DFT results

Sn2P3O10 (space group Cm) was studied in GGA-PBEsol, where its V/N equals 12.8 Å³/atom.
Experiment gives unstrained KSrCO3F (P-6m2) a volume of 16.07 Å³/atom (293 K, diffraction). KSrCO3F (space group P-6m2) (-2% biaxial strain in the (0001) plane) was studied in GGA-PBEsol, where its V/N equals 15.4 Å³/atom.
Within GGA-PBEsol, YInHf2O7 (space group Imma) is found to have a V/N of 12.7 Å³/atom.
TaCoSi (space group F-43m) was studied in r²SCAN, where its V/N equals 14.6 Å³/atom.
Within r²SCAN, In6AsSb5 (space group Pmm2) is found to have a V/N of 34.1 Å³/atom.
TaMn2P2 (space group I4/mmm) was studied in GGA-PBEsol, where its V/N equals 12.2 Å³/atom.
BaYCu2Pb2 (space group P-3m1) was studied in GGA-PBEsol, where its V/N equals 25.4 Å³/atom.
Within GGA-PBEsol, Mn3PtNi2 (space group Pmma) is found to have a V/N of 12.8 Å³/atom.
Within r²SCAN, Ti2CoIrGe2 (space group Pmc2_1) is found to have a V/N of 14.4 Å³/atom.
Within SevenNet-0 (machine-learned potential), Mn4CoIr7Al4 (space group P-43m) is found to have a V/N of 13.8 Å³/atom.
Sc2AsSb (space group R-3m) (biaxial ε_∥ = -0.75%, (10-10) plane) was studied in r²SCAN, where its V/N equals 22.7 Å³/atom.
Hf8Ru3Au (space group P4/mmm) was studied in GGA-PBEsol, where its V/N equals 18.5 Å³/atom.